First-principles data

Task: estimate the DFT-PBE result for YTaO4 (space group C2/m).
Answer: minimum distance from Ta to any other atom 1.845 Å

Q: What does DFT (LDA) give for GeSi2 (space group P-3m1, #164) ((0001) in-plane biaxial strain of +1%)?
A: The lowest zone-center optical phonon frequency (negative if imaginary) is 74.77 cm-1.

Task: estimate the DFT-PBEsol result for WMo2N3 (space group C2/m, #12) (-2.4% uniaxial strain parallel to [001]).
Answer: density of states within about 0.4 eV of the Fermi energy 0.436 states/eV per atom, E(ε) − E(0) 12.47 meV per atom and stress along the uniaxial loading direction (positive for tension) -17.04 GPa

Q: What does DFT-PBE give for indium mononitride?
A: The volume is 16.0 A^3/atom.
As measured, it has a volume of 15.39 Å³/atom (diffraction).